First-principles data

A Cr_P⁰ center in trigonal LaCrP₂O₈ [No. 147] (36-atom supercell) was studied in r2SCAN+rVV10, where its total spin magnetic moment of the cell equals 10 μB and its maximum spin magnetic moment on a single atom equals 2.504 μB.
Within r2SCAN meta-GGA, trigonal barium disilicide is found to have a lattice parameter along the a axis of 4.054 Å, a c of 5.378 Å, a density ρ of 4.198 g/cm^3, a mean distance to the closest neighbouring atom of 2.731 Å and a shortest interatomic contact of 2.440 Å. In the lab, it shows a = 4.065, c = 5.347 Å (polycrystal, powder XRD) and a density of 4.26 g/cm³ (high-pressure form, EuGe2 type).
monoclinic V₁₀Mn (100) [No. 12] (film thickness 6.9 Å) was studied in OFR2, where its D(E) averaged from about 0.2 eV below to about 0.2 eV above EF equals 1.329 states/eV per atom.
monoclinic HfVS₂Se₂ [No. 12] was studied in HISS, where its D(E) averaged from about 0.2 eV below to about 0.2 eV above EF equals 0.287 states/eV per atom, its spin polarization ratio near the Fermi energy equals 49.20 % and its maximum spin magnetic moment on a single atom equals 1.818 μB.
Within HSE06 hybrid DFT, the (110) surface of IrCo2Ga [F-43m] (6.2 Å film) is found to have a D(E) averaged from about 0.2 eV below to about 0.2 eV above EF of 0.270 states/eV per atom, a spin polarization ratio near the Fermi energy of -1.88 % and a maximum spin magnetic moment on a single atom of 2.458 μB.
Within GFN1-xTB (tight binding), tetragonal SnSi₁₃ [No. 119] is found to have a calculated largest spacing between adjacent energy levels near the Fermi level of 0.350 eV and a calculated energy gap between occupied and unoccupied states of 0.350 eV.
A Hᵢ⁰ center in cubic Hf₆Al₂N [No. 225] (36-atom simulation cell, with respect to the elemental phases) was studied in r2SCAN-L (remark: doubtful: it includes the strain energy of another functional's geometry), where its formation enthalpy equals -0.46 eV.
Within r2SCAN+SOC, Cu substituting for Si in Ir2Si [Pnma] (1 in 8) is found to have a D(E) averaged from about 0.4 eV below to about 0.4 eV above EF of 0.509 states/eV per atom.
Within HSE06 hybrid DFT, a sheet of GeTiSe3 [R-3] (2 layers) is found to have an ionization potential of 5.41 eV.
The (10-10) surface of CrRh5 [P-62m] (4.0 Å film) was studied in r2SCAN meta-GGA, where its net magnetization equals 0.30 μB/atom.
monoclinic ZrVSe₄ [No. 10] was studied in DFT-LDA, where its volume per atom equals 20.9 Å³ per atom.
rhombohedral Y₄Zn₃Al (101̄0) [No. 166] (film thickness 4.3 Å) was studied in r2SCAN+D3(BJ), where its surface energy σ equals 1.42 J/m².
A neutral Mn vacancy in Li2ScMnSe4 [P2/m] (32-atom cell, from the pure elements) was studied in HSE06 hybrid DFT (remark: doubtful: it includes the strain energy of another functional's geometry), where its formation enthalpy equals 4.00 eV.
Within DFT (PBEsol), Cd substituting for In in Au3In3Sb [R-3] (1 in 12) (remark: doubtful) is found to have a D(E) averaged from about 0.4 eV below to about 0.4 eV above EF of 0.354 states/eV per atom.
trigonal Sc₂HfIr₂ (112̄0) [No. 164] (film thickness 8.9 Å) was studied in HSE06 hybrid DFT, where its vacuum work function equals 3.73 eV.
Within DFT (PBEsol), a H_O center (next to 3 V) in monoclinic CaV₂O₅ [No. 11] (sublattice concentration 1/20) (remark: doubtful: the cell isn't fully relaxed) is found to have a total spin magnetic moment of the cell of 0.999 μB and a maximum spin magnetic moment on a single atom of 0.890 μB.